DFT results

At the DFT (PBE) level, an isolated sheet of GeSnI4 (under an in-plane biaxial strain of +0.75%) shows an ionization potential of 5.9 eV. At the DFT (PBEsol) level, Cu3In2AlO6 [#12] ([100] axis strained by +2%, remaining dimensions unchanged) shows a mean distance to the nearest neighbour of 1.919 Å, a shortest distance from O to its first shell of neighbours of 1.828 Å and a longest distance from O to its first shell of neighbours of 2.190 Å. At the GW (G₀W₀@PBE) level, zinc-blende CuCl [#216] shows a calculated smallest direct gap of 1.599 eV. In the lab, it shows a band gap of 3.42 eV (zincblende, 4 K, exciton absorption series). According to DFT-LDA, MgZnCu [#74] has a volume of 14 Å³/atom. According to DFT (PBE), K2TaNbO6 [#123] has a density of 5.696 g/cm³, a mean distance to the nearest neighbour of 2.180 Å, a lattice constant a of 5.695 Å, a lattice constant c of 4.027 Å and a mean distance from the K site to its 4 nearest neighbours of 2.848 Å. According to DFT (PBEsol), NbMnC [Pnc2] (+2.4% uniaxial strain along [001]) has a density of states within about 0.4 eV of the Fermi level of 0.665 states/eV per atom, a spin polarisation near the Fermi level of 17.77 %, a largest spin moment on one atom of 1.644 μB, an energy relative to the unstrained cell of 4.448 meV/atom and a uniaxial stress, positive in tension of 5.495 GPa. According to GFN1-xTB (tight binding), AlB5N4P2 [#8] (remark: doubtful: it relaxed to a cell whose proportions differ from the given one's by over 8%) has a volume of 13 Å³/atom. According to PET-OMAD-S (machine-learned potential), LaHfPt2 [#38] has a formation energy of -1.0 eV/atom. At the PET-OMAD-S (machine-learned potential) level, K2NaBiF6 [#123] (under an applied pressure of 3 GPa) shows a volume of 17 Å³/atom. At the MACE-MPA-0 (machine-learned potential) level, WHf2ReS5Se3 [#6] (remark: doubtful: it includes the strain energy of another functional's geometry) shows a formation energy of -0.9 eV/atom. According to rev-vdW-DF2, a sheet of PbS has a calculated band gap of 1.8 eV. At the DFT-LDA level, TaSi2 [#191] shows a density of states at the Fermi level of 0.409 states/eV per atom and a mean Fermi velocity of 8.801 10⁵ m/s. According to EAM (force field), TaW6Mo [#10] (under biaxial strain of -1% in the (001) plane) has a volume of 16 Å³/atom. According to BLYP, Ba2SnPbO6 [#123] has a volume of 17 Å³/atom. According to DFT (PBEsol), S [#154] has a lowest optical phonon at the zone centre (negative if imaginary) of 109.6 cm⁻¹. At the DFT (PBEsol) level, Fe2GaN [#4] ((010)-plane biaxial strain: +3%, cell clamped out of plane) shows a mean distance to the nearest neighbour of 1.959 Å, a shortest distance from Ga to its first shell of neighbours of 2.244 Å and a longest distance from Ga to its first shell of neighbours of 2.244 Å. At the MACE-MPA-0 (machine-learned potential) level, CdBe3SeTe3 [#25] shows a formation energy of -0.4 eV/atom. At the DFT-LDA level, NiCdO4 [#74] (under an applied pressure of 3 GPa) shows a density of states within about 0.4 eV of the Fermi level of 0.244 states/eV per atom. At the HSE06@PBE level, K3CO3F [R-3c] (-1% biaxial strain in the (10-10) plane) shows a calculated smallest direct gap of 5.723 eV. According to DFT (PBE), Ga2Al3BSb6 [P3m1] has a density of 4.719 g/cm³, a mean distance to the nearest neighbour of 2.592 Å, a lattice constant a of 4.281 Å, a lattice constant c of 21.33 Å and a mean distance from the Sb site to its first shell of neighbours of 2.635 Å. According to rigid-ion Morse (force field), ScAlO3 [#161] has a volume of 10 Å³/atom. As measured, ScAlO3 (Pnma) has a volume of 9.30 Å³/atom (283 K, diffraction). According to DFT (PBEsol), CsGeI3 [R3m] has a hole mass (harmonic mean over directions) of 0.146 m_e. At the DFT-LDA level, Mo4SSe7 [Pm] shows a calculated band gap of 0.8 eV. According to PBE+D3(BJ), 4H-SiC [#186] (+1% axial strain in the [0001] direction) has a static dielectric constant of 10. In the lab, unstrained SiC (4H, P63mc) shows a static permittivity of 10.2.